| formula | space group | method | result | measured |
|---|---|---|---|---|
| SrCO₃ | R3m, No. 160 | r²SCAN | density 3.82 g/cm³ | SrCO3 (Pnma): density = 3.7 g/cm³ (288 to 298 K) |
| Al₄GeO₈ | C2/m, No. 12 | HSE | net magnetic moment 0.00 μB/atom | - |
| FePO4 | Cc | r²SCANh | band gap by r2SCANh 3.94 eV; excess of the least direct gap over the band gap by r2SCANh 0.02 eV | - |
| W7Ir11Zn2 | Pmm2 | GGA-PBE | volume 14.9 Å³/atom | - |
| ThSnOS₂ | P4/nmm, No. 129 | r²SCAN+rVV10 | volume 20.7 Å³/atom | - |
| Ag4BaS3 | P4/mmm | r²SCAN+rVV10 | density 6.49 g/cm³; energy above competing phases 52 meV/atom; cohesive energy 3.68 eV/atom | - |
| BaSrAu4O4 | I-4m2 | r²SCAN+rVV10 | density 9.98 g/cm³; energy above competing phases 150 meV/atom; cohesive energy 4.34 eV/atom | - |
| LaBi₂ | Pnnm, No. 58 | r²SCAN+rVV10 | net magnetic moment 0.00 μB/atom | - |
| Cs₃Ag₃Sb₂ | R3̄m, No. 166 | r²SCAN | computed band gap 1.58 eV | - |
| Li6RhBr8 | I4/mmm | r²SCAN | density 3.99 g/cm³; energy above competing phases 45 meV/atom; cohesive energy 3.16 eV/atom | - |
| LiBO₂ | R3, No. 146 | HSE | computed band gap 6.71 eV | LiBO2 (P21/c): optical gap = 7.56 eV (vacuum-UV transmission cutoff) |
| Ca₂H(BH₄)₃ | Cm, No. 8 | QSGW | computed band gap 8.10 eV | - |
| LaOs₂P₂ | P4/nmm, No. 129 | r²SCAN | density 11.41 g/cm³; cohesive energy 6.19 eV/atom; states at Fermi level 0.52 per eV per atom | - |
| HgCr(BF4)2 | P-1 | r²SCAN+rVV10 | net magnetic moment 0.00 μB/atom | - |
| Ra2PbFeO6 | P4mm | r²SCAN | density 9.05 g/cm³; energy above competing phases 58 meV/atom; cohesive energy 4.70 eV/atom; states at Fermi level 0.11 per eV per atom | - |
| cubic perovskite TlMnCl₃ | Pm3̄m, No. 221 | HSE | computed least direct gap 5.14 eV | - |
| Cd₃TeO₆ | R3, No. 146 | r²SCAN | formation energy -1.29 eV/atom | - |
| Ac₂NiCoO₆ | Fm3̄m, No. 225 | r²SCAN+U | net magnetic moment 0.30 μB/atom | - |
| Zr₄Zn₃Ga₁₁ | Pmmm, No. 47 | GGA-PBE | shear modulus 37 GPa; Young's modulus 99 GPa | - |
| KCaO₆(O₂) | Iba2, No. 45 | r²SCAN | density 2.05 g/cm³; energy above competing phases 126 meV/atom; cohesive energy 3.38 eV/atom | - |
| HgHfF6 | P42/mcm | HSE | computed least direct gap 5.62 eV; density 7.23 g/cm³; energy above competing phases 43 meV/atom | - |
| Ba₂PbTiO₆ | Fm3̄m, No. 225 | HSE | computed band gap 3.10 eV | - |
| UNpSe₅ | P4₂mc, No. 105 | r²SCAN+rVV10 | computed band gap 0.00 eV | - |
| PmHBr2 | P63/mmc | rev-vdW-DF2 | density 5.41 g/cm³; energy above competing phases -58 meV/atom | - |
| ZnIn₂Te₄ | I4̄, No. 82 | HSE | computed least direct gap 1.69 eV | smallest direct gap = 1.87 eV (reflectivity) |
| BeHF | C2, No. 5 | HSE | computed band gap 7.26 eV | - |
| MnNpF₆ | R3̄, No. 148 | r²SCAN+U | volume 17.3 Å³/atom | - |
| SBr₄ | I4̄3m, No. 217 | r²SCAN+rVV10 | volume 29.4 Å³/atom | - |
| AuIn₂ | Fmm2, No. 42 | r²SCAN | volume 25.2 Å³/atom | AuIn2 (Fm-3m): volume = 22.91 Å³/atom (diffraction) |
| Li₆NBr₃ | I4/m, No. 87 | r²SCAN | net magnetic moment 0.00 μB/atom | - |
| Y₃BeB₅ | P6̄2m, No. 189 | GGA-PBE | net magnetic moment 0.00 μB/atom | - |
| CsCoO₂ | Fd3̄m, No. 227 | r²SCAN+rVV10 | density 5.10 g/cm³; energy above competing phases 59 meV/atom; cohesive energy 4.30 eV/atom | - |